DFT results

Fe2CuSe4 (No. 12) was studied in DFT-LDA (remark: doubtful: the result may owe much to the strain of another method's geometry), where its net moment equals 0.44 μB per atom.

When CS14 (R-3m) at ambient pressure is measured, the volume is 25.30 Å³/atom (diffraction). CS14 (No. 166) (at a pressure of 0.5 GPa) was studied in PBEsol+D3, where its volume equals 22.8 Å³ per atom.

Within PET-MAD-S 1.6 (machine-learned potential), Ti3MoC4 (R-3m) is found to have a shear modulus (Hill average) of 164.4 GPa, a Young's modulus (Hill average) of 404.9 GPa, an elastic constant C11 of 466.4 GPa, an elastic constant C12 of 137.9 GPa, an elastic constant C13 of 155.0 GPa and an elastic constant C33 of 434.7 GPa.

Within DFT-LDA, Sn2Rh2YMg (No. 164) is found to have a density of states within about 0.2 eV of the Fermi level of 0.459 states/eV per atom.

Within r²SCAN+rVV10, ZrSi (No. 65) (at the lattice parameters of TiSi) is found to have a density of states within about 0.2 eV of the Fermi level of 0.308 states/eV per atom and a mean Fermi velocity of 8.205 10⁵ m/s.

Within DFT (PBEsol), B2 PdCu (Pm-3m) is found to have a mean Fermi velocity of 2.927 10⁵ m/s.

In experiments on C10H14O4Pt (P-1), the volume is 9.54 Å³/atom (200 K, diffraction). C10H14O4Pt (No. 2) was studied in r²SCAN+rVV10, where its volume equals 9.0 Å³ per atom.

Within r2SCAN meta-GGA, CuRhHf4 (No. 65) (remark: doubtful: two programs disagree under PBEsol) is found to have a refractive index at 589 nm of 3.514 and an extinction coefficient at 193 nm of 2.332.